First-principles data

formula, space group, case, measured, method, remark, result
monoclinic Mg1 Pd1 Sr3, Cm, -, -, r2SCAN meta-GGA, -, formation energy -0.25 eV per atom
tetragonal Cd2 Hg2 Mg1 Te5, I-4m2, -, -, r2SCAN+rVV10, -, rigidity modulus 13 GPa; elastic modulus (E) 36 GPa
Ba4Ta2O9, P63/m, -, -, HSE06 hybrid DFT, -, calculated band gap 5.65 eV
rhombohedral Ge3 Ni2 O8, R-3m, -, -, r2SCAN+U, -, D_calc 5.48 g/cm^3; energy above the lowest-energy combination of other phases 103 meV atom⁻¹
monoclinic N3 Re1 Sr1, C2/c, -, -, r2SCAN+rVV10, -, magnetic moment per atom 0.00 μB per atom
Ni3InN, Pm-3m, -, -, r2SCAN+rVV10, -, magnetic moment per atom 0.00 μB per atom
Sr3CaSi8, R32, (10-10) surface, -, r2SCAN meta-GGA, -, ionization potential 3.63 eV
hexagonal Co6 Ge6 Sc1, P6/mmm, (11-20) face, -, r2SCAN meta-GGA, -, work function Φ 4.22 eV
HgGa4As4Se, R3m, -, -, "r2SCAN+rVV10, harmonic", -, "r2SCAN wavenumber of the lowest Γ-point optical phonon (negative when imaginary) 22 cm⁻¹; r2SCAN wavenumber of the highest optical mode at Γ excluding the non-analytical term 277 cm⁻¹; DFT (r2SCAN) frequency of the lowest-lying period-doubling lattice mode (imaginary taken as negative) 10 cm⁻¹; phonon ω_min (r2SCAN, negative if imaginary, else 0) 0 cm⁻¹; max. phonon freq. (r2SCAN) 284 cm⁻¹; first moment of the normalized r2SCAN phonon density of states 166 cm⁻¹"
orthorhombic Ba1 F4 Ni1, Cmc2_1, -, "volume = 14.59 Å³/atom (296 K, diffraction)", r2SCAN+U, -, volume per atom 14.6 Å3/atom
orthorhombic Al1 Ge3 Y2, Pnma, (103) face, -, r2SCAN meta-GGA, -, work function Φ 3.40 eV
orthorhombic Ca2 Ge1 O4, Pnma, -, "volume = 14.46 Å³/atom (295 K, diffraction)", r2SCAN meta-GGA, -, volume per atom 14.4 Å3/atom
orthorhombic Er1 Ni1 Sn4, Cmmm, "(130) face, no spin", -, r2SCAN meta-GGA, -, surface energy γ 0.70 J/m2
Ag2HgGeTe3S, Cm, -, -, Boltzmann equation in r2SCAN, -, average relative linewidth ⟨Γ/ω⟩ at 300 K from the r2SCAN phonon Boltzmann equation 8.17 %
antiperovskite Ca3BiN, Pm-3m, "gap: own, wavelength: 589, thickness: 500", -, r2SCAN meta-GGA, -, calculated absorption onset relative to the band gap 0.02 eV; calculated Kane energy parameter of the lowest vertical band-to-band transition 2.08 eV; RI at 589 nm 3.31; birefringence (λ = 589 nm) 0.000
rhombohedral Lu2 S3, R-3c, -, -, HSE06 hybrid DFT, -, volume per atom 23.9 Å3/atom
Fe4Ta2O9, Cc, -, -, r2SCAN+U, -, D_calc 7.15 g/cm^3; energy above the lowest-energy combination of other phases 3 meV atom⁻¹
tetragonal Fe3 Zn5, P4/mmm, (001) face, -, r2SCAN meta-GGA, -, work function Φ 4.13 eV
tetragonal Bi2 Ca1 Zn1, I4/mmm, -, -, "r2SCAN, from the optical spectrum", -, Drude plasma frequency 4.36 eV
hexagonal Ge1 N3 Ti4, P6_3/mmc, -, -, DFT (PBEsol), -, D_calc 5.84 g/cm^3; energy above the lowest-energy combination of other phases -4 meV atom⁻¹; DOS at the Fermi level 0.45 per eV per atom
CsCl-type YSb, Pm-3m, -, YSb (Fm-3m): volume = 29.28 Å³/atom (diffraction), r2SCAN meta-GGA, -, volume per atom 27.5 Å3/atom
cubic Ga3 La3 Lu2 O12, Ia-3d, (211) face, -, r2SCAN meta-GGA, may be polar, surface energy γ 1.56 J/m2
rutile MnF2, -, (101) face, -, r2SCAN+U, -, surface energy γ 0.62 J/m2
triclinic La2 O7 Pb4, P-1, -, -, HSE06 hybrid DFT, -, formation energy -2.04 eV per atom